Calculated properties

A neutral gallium vacancy (V_Ga) in a sheet of ordered In₀.₅Ga₀.₅Se (supercell of 48 atoms) was studied in PBE+D3(BJ) (remark: doubtful: the moment doesn't fit the electron count, so bands are partly filled on this k-mesh), where its total magnetic moment per cell equals 0.773 μ_B and its largest local spin magnetic moment μ_spin equals 0.062 μ_B.
a (001)-oriented tetragonal ordered Ge₀.₅Si₀.₅O₂ surface [P4̄2₁m] (11.2-Å-thick slab) was studied in PBE, where its EA equals 5.39 eV.
Within PBEsol, tetragonal BaS₃ [P4̄2₁m] is found to have a volume per atom of 23.6 Å³ per atom. Experiment gives BaS3 (P21212) a volume of 24.16 Å³/atom (diffraction).
HfZrO4 [P-4m2] was studied in HSE06@PBE, where its calculated largest energy gap near the Fermi level equals 6.294 eV and its calculated energy of the lowest unoccupied state relative to the highest occupied state equals 6.294 eV.